r2SCAN+rVV10 run on alpha-SnSe [Pnma, no. 62], two-dimensional structure, 1 ML finished: ionization potential = 4.6 eV [experiment: SnSe (orthorhombic (GeS-type, Pnma)): ionisation energy 4.92 eV ((100) face, XPS secondary cut-off)]
DFT (PBE) run on In6PSb5 [P-3m1], (10-10) surface, 7.3 Å film finished: work function = 4.1 eV
PBEsol+D3(BJ) run on orthorhombic SnSiO4(010) [Cmmm, no. 65], 6.5 Å thick finished: electron affinity = 6.0 eV
DFT (PBEsol) run on cubic CuMg [Pm-3m, no. 221], gold substituting for magnesium (Au_Mg), 1/16 substitution finished: density of states within about 0.4 eV of the Fermi level = 0.288 states/eV per atom
r2SCAN meta-GGA run on zinc-blende ZnS(110) [F-43m, no. 216], 7.6 Å thick finished: calculated smallest direct gap = 3.020 eV [experiment: ZnS (sphalerite, F-43m): band gap 3.8 eV (p-type)]
r2SCAN meta-GGA run on monoclinic InGa2P2As [Cm, no. 8], neutral vacancy on the arsenic sublattice (V_As), pure-element reservoirs, 36-atom supercell finished: defect formation energy = 3.6 eV
DFT (PBE) run on orthorhombic WReB(110) [Fmmm, no. 69], 8.1 Å thick finished: work function = 4.4 eV
PBEsol+D3(BJ) run on Bi3Sb3Se5S4, sheet (remark: doubtful: it includes the strain energy of another functional's geometry) finished: energy of mixing from BiSbS3 and BiSbSe3 as such sheets = 0.32 meV/atom